Simulation summary

Q: What does r2SCAN+D3(BJ) give for gallium telluride (GaTe) in R3̄m (+1.5% axial strain in the [112̄0] direction)?
A: The calculated band gap Eg is 0.33 eV.
In the lab, unstrained GaTe (phase not stated) shows a band gap of 1.8 eV (single crystal, 77 K, from n = 1, 2 exciton lines, exciton absorption series).

Q: What does sX-LDA give for CdHgZn₂S₄ in Cm (-1.5% axial strain in the [010] direction)?
A: The calculated band gap Eg is 1.68 eV.

Q: What does HSE06 give for TaNbBi2 in Pmm2 (-2% biaxial strain in the (010) plane)?
A: The calculated band gap Eg is 0.00 eV.

Task: estimate the LDA result for GaInN2 in Pmn21.
Answer: calculated band gap Eg 0.34 eV
Measurements on In0.5Ga0.5N (alloy, wurtzite, P63mc) find a band gap of 1.75 eV (film, 295 K, optical absorption).

Task: estimate the sX-LDA result for CaMg₂NBi in P4/mmm.
Answer: calculated band gap Eg 0.00 eV

Task: estimate the r²SCAN result for MnAu₇ in I4/mmm (constrained to the MnPt₇ lattice).
Answer: calculated band gap Eg 0.00 eV

Q: What does RS-DDH give for AgF2H in P63/mmc (+1.5% shear strain between [1-100] and [0001])?
A: The calculated band gap Eg is 6.16 eV.

Task: estimate the WC result for full-Heusler Co₂FeSi (+2.25% biaxial strain in (001), no Poisson relaxation).
Answer: calculated band gap Eg 0.00 eV

Q: What does HSE06 give for Lu₃Y₂GaN₆ in P6̄m2 (constrained to the Sc₃Y₂GaN₆ lattice)?
A: The calculated band gap Eg is 1.98 eV.

Q: What does optPBE-vdW give for IrPdCuGa in F4̄3m?
A: The calculated band gap Eg is 0.00 eV.

Q: What does PBEsol give for AgLa2Y in P4mm?
A: The calculated band gap Eg is 0.00 eV.

Task: estimate the evGW0@r2SCAN result for Al4NP2As in Cm.
Answer: calculated band gap Eg 1.41 eV